| formula | symmetry | system | lab value | method | remark | result |
|---|---|---|---|---|---|---|
| monoclinic PdTiO₂ | No. 6 | - | - | r2SCAN+U+rVV10 | - | enthalpy of formation -2.4 eV atom⁻¹ |
| tetragonal LaAuSb₂ | No. 129 | - | - | r2SCAN+rVV10 | - | density 9.23 g/cm³; energy of cohesion 4.28 eV atom⁻¹; Fermi-level density of states 0.245 per eV per atom |
| Pd8Si | C2/m | - | - | r2SCAN meta-GGA | - | enthalpy of formation -0.3 eV atom⁻¹ |
| LiTcO4 | P-1 | - | - | r2SCAN meta-GGA | - | shear modulus of elasticity 17 GPa; elastic modulus (E) 42 GPa |
| K4MgP2 | R-3m | - | - | LAK | - | calculated direct band gap 1.17 eV |
| ZnGeSb2 | Pmma | - | - | r2SCAN+rVV10 | - | B0 54 GPa |
| hexagonal RuSbTe₄ | No. 194 | - | - | r2SCAN+rVV10 | the magnetic order is undecided | magnetization M 0.1 μ_B/atom |
| CaCuO2 | P4/mmm | - | - | a test of r2SCAN's magnetic order (no splitting calculated) | - | mean AM spin splitting at the HSE06 level 0.000 eV |
| trigonal Zr₅O₂N₄I₄ | No. 164 | - | - | r2SCAN+rVV10 | - | enthalpy of formation -2.0 eV atom⁻¹ |
| tetragonal La₂TiAu₄O₂ | No. 139 | - | - | r2SCAN meta-GGA | - | largest local moment 0.62 μB; energy of the lowest non-ferromagnetic order relative to the ferromagnetic state -8 meV per magnetic atom |
| orthorhombic BaZn₄O₅ | No. 29 | - | - | r2SCAN meta-GGA | - | calculated band gap 0.8 eV |
| tetragonal BiMnO₄ | No. 141 | - | - | r2SCAN meta-GGA | - | B0 118 GPa |
| AgZrNS | Pmmn | - | - | HSE06 hybrid DFT | - | calculated direct band gap 2.41 eV; calculated band gap in the presence of spin-orbit coupling 2.27 eV |
| rhombohedral HfTaN₃ | No. 161 | - | - | r2SCAN meta-GGA | - | magnetization M 0.0 μ_B/atom |
| tetragonal ZnV₂O₄ | No. 88 | - | ZnV2O4 (Fd-3m): volume 10.62 Å³/atom (diffraction) | r2SCAN+U | - | volume per atom 11 Å³/atom |
| tetragonal Sc₅PdH₄ | No. 123 | - | - | r2SCAN meta-GGA | the magnetic order is undecided | largest local moment 0.28 μB; net magnetization 0.16 T; unsigned degree of spin polarisation at EF 42 %; energy of the lowest non-ferromagnetic order relative to the ferromagnetic state 2 meV per magnetic atom |
| perovskite ErScO₃ | - | (121) face | - | r2SCAN meta-GGA | 4f levels left out | ionisation energy 6.3 eV |
| trigonal PtSi₂P₄ | No. 143 | - | - | r2SCAN+rVV10 | - | calculated direct band gap 1.19 eV |
| tetragonal BeSeO₄ | No. 82 | - | - | diffusion Monte Carlo on cohesion (with LDA's fixed nodes) | - | atomisation energy per atom calculated with diffusion QMC 4.31 eV atom⁻¹ |
| SrRh2Se4 | Pnma | - | - | r2SCAN+rVV10 | - | density 6.96 g/cm³; energy relative to the most stable decomposition products 57 meV/atom; energy of cohesion 4.48 eV atom⁻¹ |
| monoclinic MnTiIrO₆ | No. 14 | - | - | r2SCAN+U | - | density 7.13 g/cm³; energy relative to the most stable decomposition products 12 meV/atom; Fermi-level density of states 0.21 per eV per atom |
| monoclinic Nb₃N₂ | No. 12 | - | - | r2SCAN meta-GGA | - | volume per atom 12 Å³/atom |
| monoclinic CeTiGe₂ | No. 14 | - | - | r2SCAN meta-GGA | the magnetic order is undecided | largest local moment 0.89 μB; net magnetization 0.00 T; unsigned degree of spin polarisation at EF 0.00 %; energy of the lowest non-ferromagnetic order relative to the ferromagnetic state -2 meV per magnetic atom |
| orthorhombic BaCoPtO₄ | No. 59 | - | - | r2SCAN+U | - | largest local moment 2.60 μB; net magnetization 0.00 T; energy of the lowest non-ferromagnetic order relative to the ferromagnetic state -1 meV per magnetic atom |
| Li5Fe3Zr2Ti2O15 | C2/c | - | - | HSE06 hybrid DFT | - | calculated direct band gap 3.23 eV |
| FeIn4Si5 | P3m1 | - | - | r2SCAN meta-GGA | - | volume per atom 21 Å³/atom |
| alpha-LiAlH₄ | - | - | density 0.917 g/cm³ (relative density), cohesive energy 1472.7 kJ/mol (standard enthalpy of atomisation at 298 K) | r2SCAN meta-GGA | - | density 0.94 g/cm³; energy relative to the most stable decomposition products 28 meV/atom; energy of cohesion 2.62 eV atom⁻¹ |
| ZrFeRu2B4 | P-6m2 | - | - | r2SCAN meta-GGA | - | enthalpy of formation -0.3 eV atom⁻¹ |
| tetragonal Bi₂MnSnS₆ | No. 134 | - | - | r2SCAN+rVV10 | - | calculated direct band gap 0.22 eV |
| monoclinic HgGe₂Bi₂ | No. 6 | - | - | r2SCAN+rVV10 | - | density 8.79 g/cm³; energy relative to the most stable decomposition products 37 meV/atom; energy of cohesion 2.75 eV atom⁻¹; Fermi-level density of states 0.12 per eV per atom |
| rhombohedral Cs₃RbCaCr₃I₁₂ | No. 148 | - | - | r2SCAN+rVV10 | - | volume per atom 39 Å³/atom |
| monoclinic K₉Co₇O₁₆ | No. 3 | - | - | r2SCAN+U | - | largest local moment 2.89 μB; net magnetization 0.14 T; energy of the lowest non-ferromagnetic order relative to the ferromagnetic state -215.1 meV per magnetic atom |